DFT results

HSE06 with spin-orbit coupling where it matters, over all directions run on SrSb2O4 [No. 12], carriers: electrons finished: electron effective mass = 1.17 m_e
HSE06 with spin-orbit coupling where it matters, over all directions run on BaMg3GeN4 [No. 2], carriers: electrons finished: electron effective mass = 0.74 m_e
HSE06 with spin-orbit coupling where it matters, over all directions run on Ga4SnO8 [C2/m] finished: electron effective mass = 0.29 m_e
r²SCAN, over all directions run on chalcopyrite cadmium germanium phosphide [No. 122] finished: electron effective mass = 0.11 m_e
r²SCAN+rVV10, without spin-orbit coupling, over all directions run on AgAl3As2Te2 [No. 115] finished: electron effective mass = 0.42 m_e
r²SCAN+U+rVV10, without spin-orbit coupling, over all directions run on Li2NiO3 [C2/m] finished: electron effective mass = 1.91 m_e
HSE06 with spin-orbit coupling where it matters, over all directions run on Bi12GeO20 [I23] finished: electron effective mass = 0.94 m_e
r²SCAN+rVV10, without spin-orbit coupling, over all directions run on AgZn2InTe4 [I-42m] finished: electron effective mass = 0.10 m_e
r²SCAN, without spin-orbit coupling, over all directions run on distorted perovskite strontium hafnium sulfide finished: electron effective mass = 0.46 m_e
HSE06 with spin-orbit coupling where it matters, over all directions run on Sr3Cu2Sc2O5S2 [No. 139] finished: electron effective mass = 0.41 m_e
r²SCAN, without spin-orbit coupling, over all directions run on clinopyroxene MgGeO3 [C2/c] finished: electron effective mass = 0.39 m_e
r²SCAN+rVV10 run on cubic perovskite strontium titanate finished: electron effective mass = 0.73 m_e [measured: electron mass 1.5 mₑ (a cyclotron mass, at a low temperature, by quantum oscillations, on electron-doped single crystals)]
HSE06 with spin-orbit coupling where it matters, over all directions run on alpha-bismuth tetratitanate finished: electron effective mass = 1.81 m_e
HSE06 with spin-orbit coupling where it matters, over all directions run on In2Ge2O7 (indium germanate) [No. 227] finished: electron effective mass = 0.24 m_e
r²SCAN+U, without spin-orbit coupling, over all directions run on Co7SnB16O32 [No. 5] finished: electron effective mass = 46.48 m_e
r²SCAN+rVV10 run on Ga3SiCN3 [Pm] finished: electron effective mass = 0.26 m_e